First-principles data

Calculations on trigonal ordered Ba0.5Ca0.5Si2 (P-3m1, #164) with LDA yield a N(E) within ~0.2 eV of E_F of 0.287 states/eV per atom.
Calculations on orthorhombic RhPt5 (Cmmm, #65) with GGA-PBEsol yield a formation energy per atom of -0.01 eV atom⁻¹.
With GGA-PBEsol, we obtain for tetragonal Sr4PBiO (I4mm, #107) an effective mass of electrons of 0.23 m₀.
Calculations on MgAlB4 (P6/mmm) with GGA-PBEsol yield an average volume per atom of 8.9 Å3/atom.
Calculations on monoclinic Sc2AlN3 (C2/m, #12) with r2SCAN+rVV10 yield an average volume per atom of 10.4 Å3/atom.
With HISS, we obtain for cubic MnAu2Ga (Fm-3m, #225) (uniaxially strained by -1.2% along [110]) a net magnetization of 1.13 μ_B/atom.
With GGA-PBEsol, we obtain for tetragonal Mg3PbSe4 (I-42m, #121) (remark: doubtful: two programs disagree under PBEsol) a reciprocal of the direction-averaged inverse hole effective mass of 0.789 m₀.
Calculations on MgSn3S2Se2 (R-3m) with GGA-PBEsol yield a N(E) within ~0.2 eV of E_F of 0.052 states/eV per atom.
Calculations on rhombohedral In5Al2P7 (R3m, #160) with PET-OMat-S (machine-learned potential) yield a bulk elastic modulus of 64 GPa.
In the lab, unstrained YVO4 (I41/amd) shows a band gap of 3.5 eV (host of activated phosphor). With HSE, we obtain for YVO4 (I41/a) (on the lattice of ScVO4) a theoretical band-gap energy of 4.46 eV.
Experiment gives unstrained Mn3Ge (Pm-3m) an ordered moment of 0.87 μB (powder, for Mn, saturation magnetisation per Mn). Calculations on L12 Mn3Ge (uniaxially strained by +2.4% along [001]) with SCAN+rVV10 yield a N(E) within ~0.2 eV of E_F of 0.767 states/eV per atom, a ⟨v_F⟩ of 2.010 10⁵ m/s, a spin polarization near E_F of -19.05 %, a highest spin moment of any atom of 3.009 μB, a strain energy per atom of 5.037 meV/atom and a uniaxial stress (tension positive) of 3.313 GPa.
Calculations on trigonal RbLaSnBr6 (P312, #149) with r²SCAN (remark: without LO-TO splitting) yield a highest Γ-point phonon frequency of 164 1/cm.
With HSE, we obtain for Ti4RhIn (P4/mmm) (remark: doubtful: it relaxed to a cell whose proportions differ from the given one's by over 8%) a min. optical phonon freq. at Γ (imag. as negative) of 89.68 1/cm.
Calculations on Nb2Ta2CN3 (P3m1) (on the lattice of Nb2Mo2CN3) with r²SCAN yield a N(E) within ~0.2 eV of E_F of 0.460 states/eV per atom.
With GGA-PBEsol, we obtain for hexagonal HfPd2Si (P63/mmc, #194) a N(E) within ~0.2 eV of E_F of 0.622 states/eV per atom, a modulus of rigidity (Hill average) of 68.88 GPa, a Hill Young's modulus E_H of 184.0 GPa, an elastic modulus C11 of 286.8 GPa, an elastic modulus C12 of 171.0 GPa and an elastic modulus C13 of 116.9 GPa.
With GGA-PBEsol, we obtain for cubic Ti7Ge (Pm-3, #200) a density ρ of 5.248 g/cm3, a mean NN distance of 2.593 Å, a cell parameter a of 5.053 Å and a mean first-shell distance at the Ti site of 2.922 Å.
With optB88-vdW, we obtain for scheelite-type ZrGeO4 a formation energy per atom of -2.79 eV atom⁻¹.
Calculations on tetragonal BaPtNiAs2 (I-4m2, #119) with SevenNet-0 (machine-learned potential) yield a formation energy per atom of -0.74 eV atom⁻¹.
With GGA-PBEsol, we obtain for tetragonal ordered Cd0.4Hg0.6Te (I-4m2, #119) an elastic modulus C44 of 20.12 GPa, a Poisson's ratio from the Hill-averaged bulk and shear moduli of 0.348, a polycrystalline P-wave velocity of 2.921 km s⁻¹, a v_t (polycrystal) of 1.408 km s⁻¹ and a Debye temperature Θ_D from the average sound velocity of 145.0 K.
With r2SCAN+SOC, we obtain for gamma-Ge3N4 a theoretical minimum vertical band gap of 2.687 eV.
With r2SCAN+rVV10, we obtain for triclinic SnPbCl2I2 (P-1, #2) a mean Sn–neighbor distance (7 nearest neighbors) of 3.172 Å.
With GGA-PBEsol, we obtain for monoclinic MgAg2Al2 (C2/m, #12) (pressure: 4.5 GPa) a N(E) within ~0.2 eV of E_F of 0.243 states/eV per atom.
With HSEsol, we obtain for hexagonal KIF2 (P63/mmc, #194) ((10-10)-plane biaxial strain: -3%) a theoretical minimum vertical band gap of 2.882 eV, a strain energy per atom of 4.715 meV/atom and an average of the two in-plane principal stresses (tension taken as positive) of -1.015 GPa.
With PET-MAD-S 1.6 (machine-learned potential), we obtain for Cd2SSe (I-42d) a formation energy per atom of -0.79 eV atom⁻¹.